potassium magnesium hydride (K2MgH4) (space group I4/mmm, #139)
functional: r²SCAN
cell volume per atom: 15.6 Å³/atom
experimental value: volume 15.82 Å³/atom (diffraction)

pentlandite-type Co9Se8
functional: r2SCAN+rVV10
cell volume per atom: 16.2 Å³/atom

tin selenide (space group P3m1, #156)
functional: r2SCAN+rVV10
cell volume per atom: 30.5 Å³/atom
experimental value: SnSe (Fm-3m): volume 27.27 Å³/atom (diffraction)

Nb3WO8 (space group P1)
functional: r²SCAN
cell volume per atom: 11.6 Å³/atom

barium bismuth oxide (Ba4Bi2O9) (space group P321, #150)
functional: GGA-PBE
cell volume per atom: 18.5 Å³/atom

Cs2CuInBr6 (space group Fm-3m)
functional: r2SCAN+rVV10
cell volume per atom: 30.6 Å³/atom

BOF (space group Pmn21)
functional: r2SCAN+D4
cell volume per atom: 8.7 Å³/atom

RuC3O4Br2 (space group Cm, #8)
functional: r2SCAN+rVV10
cell volume per atom: 18.8 Å³/atom

titanium iron arsenide (Ti4Fe2As3) (space group Amm2, #38)
functional: GGA-PBE
cell volume per atom: 14.6 Å³/atom

barium manganese iron oxide (BaMnFe3O7) (space group P3, #143)
functional: r2SCAN+U
cell volume per atom: 13.3 Å³/atom

SrAlSbTe4 (space group P63mc, #186)
functional: r²SCAN
cell volume per atom: 35.6 Å³/atom

intermetallic FeCo2Zn (space group Fm-3m, #225)
functional: r²SCAN
cell volume per atom: 11.4 Å³/atom

lithium actinium titanium oxide (LiAcTiO4) (space group I-4, #82)
functional: HSE
cell volume per atom: 14.2 Å³/atom

lithium copper germanide (LiCuGe) (space group Fmmm, #69)
functional: r²SCAN
cell volume per atom: 14.4 Å³/atom

Ca2BC2N2(CN) (space group Cm, #8)
functional: r²SCAN
cell volume per atom: 15.6 Å³/atom

sodium lithium aluminum hydride (NaLi2AlH6) (space group R3, #146)
functional: r²SCAN
cell volume per atom: 9.3 Å³/atom

BaPd3Si2 (space group Imma)
functional: r²SCAN
cell volume per atom: 18.4 Å³/atom

silver gold iodide (AgAu4I5) (space group I-42m, #121)
functional: HSE06+D3
cell volume per atom: 30.6 Å³/atom

scandium zirconium nickel silicide (ScZrNiSi2) (space group C2/m, #12)
functional: r²SCAN
cell volume per atom: 16.0 Å³/atom

cesium tantalum sulfide (CsTaS5) (space group P21, #4)
functional: r2SCAN+rVV10
cell volume per atom: 29.6 Å³/atom

strontium chromium oxide (Sr2CrO3) (space group Immm, #71)
functional: r2SCAN+U+rVV10
cell volume per atom: 14.7 Å³/atom

beryllium aluminum vanadium oxide (BeAl2VO6) (space group P212121, #19)
functional: r2SCAN+U
cell volume per atom: 8.7 Å³/atom

yttrium sesquibromide (space group C2/m, #12)
functional: r2SCAN+rVV10
cell volume per atom: 29.5 Å³/atom

manganese iron oxide (Mn3Fe2O8) (space group C2/m, #12)
functional: r2SCAN+U
cell volume per atom: 11.6 Å³/atom

Cr2SbO3(BO3) (space group R3)
functional: r²SCAN
cell volume per atom: 12.4 Å³/atom

Eu2RhPd (space group P21/m)
functional: r²SCAN
cell volume per atom: 24.9 Å³/atom

AuAlSiTe4 (space group C2, #5)
functional: r²SCAN
cell volume per atom: 33.5 Å³/atom

zinc beryllium selenide (ZnBeSe2) (space group I-42d, #122)
functional: r2SCANh
cell volume per atom: 19.8 Å³/atom

wurtzite magnesium sulfide
functional: r²SCAN
cell volume per atom: 22.6 Å³/atom
experimental value: MgS (Fm-3m): volume 17.61 Å³/atom (diffraction)

Pd6GeSbP (space group P-6, #174)
functional: r²SCAN
cell volume per atom: 15.6 Å³/atom

copper nickel oxide (Cu2NiO4) (space group Imma, #74)
functional: r²SCAN
cell volume per atom: 9.7 Å³/atom

intermetallic LuOs2 (space group Fd-3m, #227)
functional: r²SCAN
cell volume per atom: 17.3 Å³/atom